Calculated properties

According to r2SCAN, Pd5BiSe2 (I4/mmm) has a plasma energy in r2SCAN of 4.36 eV, a resistivity at 300 K of a square wire 8 nm wide in r2SCAN of 37.5 μΩ cm, a phonon-limited resistivity at 77 K by Ziman's formula in r2SCAN of 8.87 μΩ cm, a Drude lifetime of the electrons at 300 K in r2SCAN of 6.3 fs, a rise of the phonon-limited resistivity with temperature at 300 K in r2SCAN of 0.343 % per K and a ratio of the highest to the lowest resistivity by direction of 6.71.
At the r2SCAN level, the (116) surface of HfCo2Si2 (I4/mmm) (no spin) shows a surface energy of 2.28 J/m2.
At the AMSET without the carriers' screening of phonons (r2SCAN's bands fitted to HSE06's, with spin-orbit coupling) level, BaSbSe2F (P-1) shows a mobility of holes at 600 K by AMSET of 1 cm²/(V s), a peak power factor with holes at 600 K by AMSET of 2.5 μW/(cm K²), a Seebeck coefficient with 10¹⁹ holes per cm³ at 600 K by AMSET of 544 μV/K, a peak figure of merit with holes at 600 K for an assumed lattice of 0.14, a mobility of holes at 600 K by AMSET along the second-best axis of 1 cm²/(V s) and a rate at which polar phonons scatter holes in the pure crystal at 600 K of 498.1 per ps.
At the r2SCAN+U+rVV10 level, ferberite (iron(II) tungstate) shows a largest atomic moment of 3.44 μB, a magnetisation of 0.00 T and a lead of parallel spins over the best other order of -6 meV per magnetic atom. Experiment gives FeWO4 (P2/c) an ordered moment of 4.75 μB (for Fe, 30 K, neutron powder diffraction).
At the r2SCAN level, Ca2AsI (R-3m) shows a formation energy of -1.65 eV/atom.
According to the Bethe-Salpeter equation for an X-ray absorption spectrum (on r2SCAN's bands), AlPSe2S2 (C2) has a cross-section at the first peak of the S K edge by the Bethe-Salpeter equation of 0.27 Mb.
At the HSEsol level, CZSiS (Cu2ZnSiS4) (Pmn2_1) shows a computed least direct gap of 2.67 eV, a density of 4.09 g/cm³ and an energy above competing phases of -23 meV/atom. When it is measured, the smallest direct gap is 3.32 eV (wurtz-stannite, 300 K) and the density is 3.94 g/cm³ (orthorhombic wurtz-stannite, observed).
According to a fit to the RPA's screening (on r2SCAN's bands), GaAlSb2 (P-4m2) has an inverse range of the screening of 1.14 Å⁻¹.
According to HSE06 with spin-orbit coupling where it matters, at 300 K, ErSiO (R-3m) (remark: without spin-orbit coupling) has a density-of-states mass of the electrons in HSE06 of 2.95 mₑ.
According to r2SCAN, Sr3Al2As4 (C2/c) has a bulk modulus of 49 GPa.
At the r2SCAN level, Ta2Fe3Ge (P6_3/mmc) shows a bulk modulus of 191 GPa.
At the r2SCAN level, Cr5B2P (I4/mcm) shows a shear modulus of 163 GPa and a Young's modulus of 373 GPa.
According to r2SCAN, intrinsic part, bands filled at 300 K, CaScPt2 (P4/mmm) has a spin Hall conductivity in r2SCAN of 166 ħ/e S/cm and a spin Hall conductivity in r2SCAN with the spin along its own flow of 195 ħ/e S/cm.
At the r2SCAN level, Fe5Pt3 (Cmmm) shows a volume of 13.6 Å³/atom.
At the r2SCAN level, the (05-54) surface of Rb4CdBr6 (R-3c) shows a surface energy of 0.19 J/m2.
At the r2SCAN+rVV10 level, La4HgTe3 (Cmmm) shows a formation energy of -1.52 eV/atom.